DFT results

With HSEsol+SOC, we obtain for a two-dimensional crystal of monoclinic TiGeTe₆ (No. 12) (2-layer stack) an electron affinity of 4.4 eV.
Calculations on the (110) face of orthorhombic PdRb₂F₃Br (No. 38) (3.6-Å-thick slab) with DFT (r2SCAN) (remark: doubtful: the cells may differ in a second way, such as a distortion that only some of them made, so their differences needn't come from the stated change) yield an electron affinity of 2.9 eV.
Calculations on a two-dimensional crystal of monoclinic PtSnS₂Se₂ (No. 8) (4-layer stack) with r2SCAN+D3(BJ)-ATM+SOC (remark: doubtful) yield an electron affinity of 4.6 eV.
In the lab, La2O3 (P-3m1) shows an electron affinity of 1.9 eV. Calculations on the (0001) surface of La2O3 (R-3c) (10.3 Å film) with HISS+SOC yield an electron affinity of 0.6 eV.
With TM, we obtain for the (100) surface of In5PAs3Sb (Imm2) (8.7 Å film) an electron affinity of 3.9 eV.
Calculations on the (110) surface of Ba3ZnN2O (P4/mmm) (8.6 Å film) with hybrid DFT (HSE06) yield an electron affinity of 1.4 eV.
With r2SCAN+D3(BJ), we obtain for a two-dimensional crystal of monoclinic SnTiS₃Se (No. 6) (1L nanosheet) (remark: doubtful) an electron affinity of 5.6 eV.
Experiment gives SrTe (Fm-3m) an electron affinity of 2.4 eV (temperature dependence of conductivity and thermionic emission). Calculations on the (101̄0) face of hexagonal SrTe (No. 194) (11.9-Å-thick slab) with HISS+SOC yield an electron affinity of 3.0 eV.
Calculations on the (11-20) surface of Rb2LiIrH6 (P-3m1) (11.8 Å film) with DFT (LDA) yield an electron affinity of 1.5 eV.
With HISS+SOC, we obtain for the (100) face of monoclinic AlGa₃Sc₂N₆ (No. 12) (9.1-Å-thick slab) an electron affinity of 2.2 eV.
Calculations on a two-dimensional crystal of monoclinic Ni₂MnS₆ (No. 12) (1L nanosheet) with hybrid DFT (HSE06) yield an electron affinity of 5.2 eV.
With HSE12, we obtain for the (100) face of monoclinic GaBaLiP₂ (No. 12) (21.6-Å-thick slab) an electron affinity of 2.3 eV.
Calculations on the (100) face of tetragonal CaRbSb (No. 129) (13.3-Å-thick slab) with vdW-DF3-opt2 yield an electron affinity of 2.9 eV.
With r2SCAN+rVV10, we obtain for a two-dimensional crystal of orthorhombic GeSSe (No. 25) (2-layer stack) (remark: doubtful) an electron affinity of 4.0 eV.
Calculations on a two-dimensional crystal of orthorhombic Sn₂SSe₃ (No. 31) (2-layer stack) with r2SCAN+rVV10 (remark: doubtful) yield an electron affinity of 5.2 eV.
Calculations on the (11-20) surface of PbSnTe2 (R-3m) (4.5 Å film) with DFT-PBEsol yield an electron affinity of 3.7 eV.